Compound & Space group & Method & Remark & Result & observed \\
\hline
SrFe2O4 & P21/m & HSE06 & - & calculated lowest direct bandgap 2.92 eV & - \\
NaAg5F6 & C2/m & HSE06 & - & calculated lowest direct bandgap 1.67 eV; calculated band-gap energy (incl. SOC) 1.64 eV & - \\
AuSCl5 & P21/c & HSE06 & - & calculated lowest direct bandgap 2.93 eV; calculated band-gap energy (incl. SOC) 2.93 eV; calculated smallest direct gap including spin–orbit coupling (SOC) 2.95 eV & - \\
Mg3BiSb & P-1 & HSE06 & - & calculated lowest direct bandgap 1.31 eV; calculated band-gap energy (incl. SOC) 0.91 eV; calculated smallest direct gap including spin–orbit coupling (SOC) 0.91 eV & - \\
Ga2Ge2O7 & C2/m & GW (G₀W₀@r²SCAN) & - & calculated lowest direct bandgap 5.48 eV; quasiparticle weight at the valence band maximum 0.79; QP weight at the CBM 0.84; calculated band-gap energy (incl. SOC) 5.31 eV; calculated smallest direct gap including spin–orbit coupling (SOC) 5.48 eV & - \\
YUO4 & R-3m & HSE06 & - & calculated lowest direct bandgap 2.86 eV & - \\
MgMn5Ti(PO4)6 & P1 & HSE06 & - & calculated lowest direct bandgap 1.67 eV & - \\
CsNa2TlI4 & P2/m & HSE06 & - & calculated lowest direct bandgap 4.06 eV; calculated band-gap energy (incl. SOC) 3.45 eV; calculated smallest direct gap including spin–orbit coupling (SOC) 3.62 eV & - \\
MgIrO4 & P21/c & GW (G₀W₀@HSE06) & - & calculated lowest direct bandgap 1.00 eV; quasiparticle weight at the valence band maximum 0.70; QP weight at the CBM 0.72 & - \\
Sr2LaGa11O20 & Cm & r²SCAN & - & calculated lowest direct bandgap 3.50 eV & - \\
Ba2YVO6 & Fm-3m & HSE06 & - & calculated lowest direct bandgap 2.89 eV; calculated band-gap energy (incl. SOC) 2.83 eV & - \\
AcBeThN3 & P21/m & HSE06 & - & calculated lowest direct bandgap 1.68 eV; calculated band-gap energy (incl. SOC) 1.30 eV; calculated smallest direct gap including spin–orbit coupling (SOC) 1.66 eV & - \\
HgGaCl4 & P-1 & HSE06 & - & calculated lowest direct bandgap 4.02 eV; calculated band-gap energy (incl. SOC) 3.87 eV; calculated smallest direct gap including spin–orbit coupling (SOC) 4.02 eV & - \\
K3LaPr2Te6 & C2/m & HSE06 & 4f levels left out & calculated lowest direct bandgap 2.46 eV; calculated band-gap energy (incl. SOC) 1.72 eV; calculated smallest direct gap including spin–orbit coupling (SOC) 2.34 eV & - \\
OI-HfO2 & - & HSE06 & - & calculated lowest direct bandgap 6.13 eV; calculated band-gap energy (incl. SOC) 5.96 eV; calculated smallest direct gap including spin–orbit coupling (SOC) 6.12 eV & HfO2 (phase not stated): smallest direct gap 5.9 eV, band gap 5.8 eV \\
ZrGeTe3Se & Cmc21 & HSE06 & - & calculated lowest direct bandgap 0.98 eV; calculated band-gap energy (incl. SOC) 0.75 eV; calculated smallest direct gap including spin–orbit coupling (SOC) 0.79 eV & - \\
Sr2RhH7 & C2/c & HSE06 & - & calculated lowest direct bandgap 3.69 eV; calculated band-gap energy (incl. SOC) 3.69 eV & - \\
C10H11NO4S & P-1 & HSE06 & - & calculated lowest direct bandgap 3.16 eV; calculated band-gap energy (incl. SOC) 3.09 eV & - \\
C13H18BrNO & P21 & HSE06 & - & calculated lowest direct bandgap 5.10 eV; calculated band-gap energy (incl. SOC) 5.06 eV & - \\
NaP3O8 & C2/m & HSE06 & - & calculated lowest direct bandgap 6.73 eV; calculated band-gap energy (incl. SOC) 6.66 eV & - \\
Rb3Sm2AcTe6 & C2/m & HSE06 & 4f levels left out & calculated lowest direct bandgap 2.60 eV; calculated band-gap energy (incl. SOC) 1.84 eV; calculated smallest direct gap including spin–orbit coupling (SOC) 2.47 eV & - \\
Na2RhO2F & P-3m1 & r²SCAN & - & calculated lowest direct bandgap 1.98 eV & - \\
KAg2RhF6 & R-3 & HSE06 & - & calculated lowest direct bandgap 4.02 eV; calculated band-gap energy (incl. SOC) 3.74 eV & - \\
M'-type GdTaO4 & - & HSE06 & - & calculated lowest direct bandgap 6.07 eV; calculated band-gap energy (incl. SOC) 5.63 eV & - \\
SrAsSe2F & P4/nmm & HSE06 & - & calculated lowest direct bandgap 0.51 eV; calculated band-gap energy (incl. SOC) 0.42 eV & - \\
CsCdAsS3 & P21/c & HSE06 & - & calculated lowest direct bandgap 3.63 eV; calculated band-gap energy (incl. SOC) 3.52 eV & - \\
GdScCCl2 & P3m1 & HSE06 & - & calculated lowest direct bandgap 1.56 eV & - \\
Sr2SnS3 & Immm & HSE06 & - & calculated lowest direct bandgap 2.19 eV; calculated band-gap energy (incl. SOC) 2.02 eV; calculated smallest direct gap including spin–orbit coupling (SOC) 2.12 eV & - \\
BaSrTi2O6 & P4/mmm & HSE06 & - & calculated lowest direct bandgap 3.50 eV; calculated band-gap energy (incl. SOC) 3.26 eV & Ba0.5Sr0.5TiO3 (alloy, Pm-3m): optical gap 3.96 eV (film); BaSrTi2O6 (alloy, Pm-3m): smallest direct gap 3.96 eV (film, optical transmittance) \\
FrReF8 & P4/nmm & HSE06 & - & calculated lowest direct bandgap 3.71 eV; calculated band-gap energy (incl. SOC) 3.31 eV; calculated smallest direct gap including spin–orbit coupling (SOC) 3.31 eV & - \\
Cs2MnBr5 & P4/mmm & r²SCAN+U+rVV10 & - & calculated lowest direct bandgap 0.68 eV & - \\
LiBa2Cu3O6 & Fmmm & HSE06 & - & calculated lowest direct bandgap 2.08 eV & - \\